PBE+D3(BJ) run on AlInO3 (#8) (remark: doubtful: it includes the strain energy of another functional's geometry) finished: formation enthalpy = -2.1 eV atom⁻¹
DFT (LDA) run on Si4Ge3C (#156) finished: formation enthalpy = 0.3 eV atom⁻¹
DFT-PBEsol run on Al2Ru4NbTi(10-10) slab (#166), slab thickness = 5.0 Å finished: nearest-neighbor distance averaged over all atoms = 2.479 angstrom, z_max − z_min of the slab's atomic positions = 3.672 angstrom, shortest interatomic distance d_min = 2.368 angstrom
PET-OMAD-S (machine-learned potential) run on PdPtS2 (Pmm2), (110) surface, 6.0 Å film finished: surface energy γ = 0.7 J/m2
r2SCAN+rVV10 run on WS2 (P63/mmc), sheet, 3 layers finished: ionization energy = 5.3 eV; vs measured: WS2 (R3m): ionisation energy 5.74 eV (film, 1 layer)
vdW-DF-cx run on chalcopyrite cadmium germanium diphosphide finished: harmonic mean of the directional hole effective masses = 0.124 m_e
PET-OMAD-S+D3(BJ) (machine-learned potential) run on t-hafnium(IV) oxide(100) slab, slab thickness = 5.3 Å finished: surface energy γ = 2.3 J/m2
DFT (LDA) run on Ti2Mo2CN (I-4m2), (100) surface, 4.2 Å film finished: work function φ = 3.8 eV
DFT-PBE run on TaP (tantalum monophosphide) (#187), (11-20)-oriented surface, slab thickness = 10.0 Å finished: work function φ = 4.1 eV
PBE+U run on FeBiLaScO6 (#146) (remark: not the ground state) finished: harmonic mean of the directional hole effective masses = 1.547 m_e, maximum spin magnetic moment on a single atom = 4.102 μB
DFT (r2SCAN) run on tetragonal strontium titanium trioxide finished: elastic stiffness constant C44 = 84.38 GPa, Poisson's ratio (Voigt–Reuss–Hill average) = 0.269, speed of sound (longitudinal, polycrystalline) = 7.936 km s⁻¹, vt (polycrystal) = 4.462 km s⁻¹, θD from the mean sound velocity = 647.2 K; vs measured: Debye temperature 513 K (single crystal, calorimetric, low-temperature specific heat); SrTiO3 (Pm-3m): Poisson's ratio 0.236; SrTiO3 (perovskite, Pm-3m): longitudinal speed of sound 8.03 km/s (isotropic aggregate); SrTiO3 (perovskite, cubic, Pm-3m): transverse speed of sound 4.778 km/s (298 K, Hill average of single-crystal constants, ultrasonic pulse)
DFT-PBEsol run on SiO2 (silicon(IV) oxide) (#9), (010)-oriented surface, slab thickness = 4.4 Å finished: CBM depth below vacuum = 2.9 eV; vs measured: SiO2 (amorphous): electron affinity 0.9 eV (300 K, approximate)
DFT (r2SCAN) run on ordered Sb2Se1.5Te1.5(010) slab (#12), slab thickness = 4.1 Å finished: ionization energy = 5.3 eV
DFT-PBEsol run on SnSi7 (P3m1), Mg substituting for Si (site 1 of 7), 1 in 28 finished: electronic density of states near the Fermi level (within about 0.4 eV) = 0.164 states/eV per atom
DFT-PBEsol run on ZnTiTe4 (#10) finished: unit-cell parameter a = 5.807 angstrom, b-axis length = 3.816 angstrom, cell length c = 7.400 angstrom, mass density = 6.363 g cm⁻³, nearest-neighbor distance averaged over all atoms = 2.715 angstrom, lattice angle β of the conventional cell = 97.06 deg
HSE06@PBE run on Ga3InSe2S2 (#156), Al replacing In, 1/4 substitution finished: calculated widest band gap in the vicinity of the Fermi level = 1.838 eV, calculated energy of the lowest unoccupied state relative to the highest occupied state = 1.838 eV
HSE06@PBE run on CaZn3F8 (Pm-3m) finished: calculated band gap = 6.1 eV
DFT-PBEsol run on VTiGe2Si2 (#22), neutral Ge-on-Ti antisite, pure-element reservoirs, 36-atom supercell finished: ΔEf = 4.7 eV
DFT-PBE run on ScAlO3 (scandium orthoaluminate) (#155), Ga replacing Al, 1/8 substitution (remark: doubtful: it includes the strain energy of another functional's geometry) finished: energy of substitution = 2.9 eV
PET-MAD-S 1.6 (machine-learned potential) run on LaSeBr (#62) finished: atomic volume = 28 Å3/atom
DFT-PBEsol run on Heusler GaMnCo2(110) slab (#225), slab thickness = 4.0 Å finished: nearest-neighbor distance averaged over all atoms = 2.377 angstrom, z_max − z_min of the slab's atomic positions = 2.417 angstrom, shortest interatomic distance d_min = 2.355 angstrom
PBE+D3(BJ) run on ordered Sb2S1.5Se1.5 (#10), 2D slab, thickness 1 layer finished: ionization energy = 5.5 eV
DFT-PBEsol run on wurtzite GaP (P63mc), neutral H interstitial, 36-atom cell, Ga-rich finished: ΔEf = 1.8 eV
DFT-PBEsol run on Pb3C2Ge(11-20) slab (#156), slab thickness = 7.8 Å finished: surface energy γ = 0.6 J/m2